1T-TiTe2: theory against experiment

Density: calculated: PBE+D3(BJ) 6.677 g/cm³; GGA-PBE 5.87 g/cm³; r2SCAN meta-GGA 5.82 g/cm³; GGA-PBEsol 6.606 g/cm³; r²SCAN+D3(BJ) 6.217 g/cm³; optB86b-vdW 6.34 g/cm³; DFT-LDA 6.82 g/cm³; vdW-DF-cx 6.52 g/cm³; r²SCAN+D3 6.2 g/cm³; optB88-vdW 6.1 g/cm³; rev-vdW-DF2 6.32 g/cm³; r²SCAN+D4 6.06 g/cm³; rVV10 5.997 g/cm³; vdW-DF3-opt2 6.38 g/cm³ | expt.: 6.24 g/cm³; 6.34 g/cm³ (hexagonal); 6.28 g/cm³; 6.26 g/cm³ (CdI2 type, X-ray diffraction)
Volume: calculated: SCAN 28.14 Å³/atom; r2SCAN meta-GGA 28.83 Å³/atom; the RPA on the volume (on r²SCAN's orbitals) 26.89 Å³/atom; GGA-PBEsol 25.39 Å³/atom; LAK 30.72 Å³/atom; r²SCAN+D3(BJ)-ATM 27.25 Å³/atom; r²SCANh 28.97 Å³/atom; HSE06 hybrid DFT 29.17 Å³/atom; optB88-vdW 27.74 Å³/atom; DFT-LDA 24.65 Å³/atom; vdW-DF2 31.29 Å³/atom; r²SCAN+rVV10+SOC 27.31 Å³/atom; GGA-PBE 28.6 Å³/atom; PBE0 29.17 Å³/atom | expt.: 26.76 Å³/atom (diffraction)
Band gap: calculated: GW (G0W0@PBEsol) 0.00 eV; GGA-PBEsol 0.00 eV; DFT-LDA 0.00 eV; r²SCAN with its own U and V, on the r²SCAN+rVV10 structure 0.16 eV; r²SCAN+rVV10, corrected for spin-orbit coupling 0.00 eV; r²SCAN+SOC 0.00 eV; HSE06 hybrid DFT 0.00 eV; vdW-DF-cx 0.00 eV; GGA-PBE 0.00 eV; HSE06+D3(BJ) 0.00 eV; PBE0 0.00 eV; HSE06, on the r²SCAN+rVV10 structure 0.00 eV; r²SCAN+D3(BJ)+SOC 0.00 eV; LAK, on the r²SCAN+rVV10 structure 0.00 eV | expt.: 0 eV (metallic, no gap)